Simulation summary

Crystal  Symmetry  Case  Functional  Remark  Result  experiment
(010)-oriented monoclinic ordered PbSnSe0.5Te1.5 surface  C2/m, monoclinic  slab thickness = 11.1 Å  HISS  doubtful: it includes the strain energy of another functional's geometry  surface energy 0.36 J/m2  -
Ga3AlPAs3  P3m1  (11-20) surface, 5.9 Å film  hybrid DFT (HSE06)  -  mean distance to the nearest neighbour 2.398 Å; distance between the film's outermost nuclei 4.444 Å; shortest distance between two atoms 2.307 Å  -
monoclinic Bi4Pt2Rh  C2/m, monoclinic  neutral Bi antisite on the Rh site, pure-element reservoirs, 28-atom supercell  hybrid DFT (HSE06)  doubtful: it includes the strain energy of another functional's geometry  defect formation energy 2.53 eV  -
(11-20)-oriented trigonal BiMnCsCl6 surface  P312, trigonal  slab thickness = 3.4 Å  HISS  -  electron affinity 3.72 eV  -
tetragonal GaPdRhBa2  P4/nmm, tetragonal  neutral Pd antisite on the Ga site, pure-element reservoirs, 30-atom supercell  hybrid DFT (HSE06)  doubtful: it includes the strain energy of another functional's geometry  defect formation energy 1.49 eV  -
monoclinic GeSi8C  Cm, monoclinic  -  DFT (r2SCAN)  -  lattice constant a 19.36 Å; lattice constant b 3.698 Å; lattice constant c 5.233 Å; β of the conventional cell 105.6 °  -
tetragonal MoV2Nb  P4/mmm, tetragonal  neutral Nb antisite on the Mo site, 32-site supercell  DFT-PBEsol  -  density of states within about 0.4 eV of the Fermi level 1.280 states/eV per atom  -
hcp Co  P6_3/mmc, hexagonal  -  DFT-PBEsol  -  spin polarisation near the Fermi level -42.21 %; largest spin moment on one atom 1.552 μB  ordered moment 1.71 μB (powder, for Co)
monoclinic Pb7S3Se3Te  Cm, monoclinic  neutral Te antisite on the Pb site (site 3 of 7), pure-element reservoirs, 42-atom supercell  DFT (r2SCAN)  -  defect formation energy 2.37 eV  -
orthorhombic FeSi2  -  Cr-on-Fe substitution (site 2 of 2), substituted fraction x = 1/8  DFT (r2SCAN)  -  lattice constant a 9.801 Å; lattice constant b 7.753 Å; lattice constant c 7.795 Å; mean distance from the doped site to its 8 nearest neighbours 2.415 Å; change in volume per atom 1.010 %  -
(11-20)-oriented rhombohedral ordered Y2AgIn0.5Ga0.5 surface  R-3m, rhombohedral  slab thickness = 12.8 Å  BEEF-vdW  doubtful: it includes the strain energy of another functional's geometry  surface energy 1.03 J/m2  -
ordered GaTe0.375Se0.625  -  As-on-Se substitution (site 1 of 5) in a sheet, 10% As doping  DFT (r2SCAN)  -  net spin moment of the cell 1 μB; largest spin moment on one atom 0.251 μB  -
(101)-oriented tetragonal In4CuNi surface  P4/mmm, tetragonal  slab thickness = 3.6 Å  hybrid DFT (HSE06)  -  calculated band gap 0.00 eV  -
orthorhombic AlY4S3  Cmmm, orthorhombic  O-on-S substitution (site 2 of 2), substituted fraction x = 1/12  DFT (LDA)  doubtful: it includes the strain energy of another functional's geometry  substitution energy -0.62 eV  -
(11-20)-oriented trigonal AlMo2WN4 surface  P3m1, trigonal  slab thickness = 5.9 Å  r2SCAN+SOC  -  electron affinity 3.75 eV  -
tetragonal ZrScSi  P4/nmm, tetragonal  neutral Zr vacancy, 24-site supercell  DFT (r2SCAN)  -  mean outward shift of the defect site's first shell of neighbours -0.109 Å; largest shift of a host atom 0.303 Å  -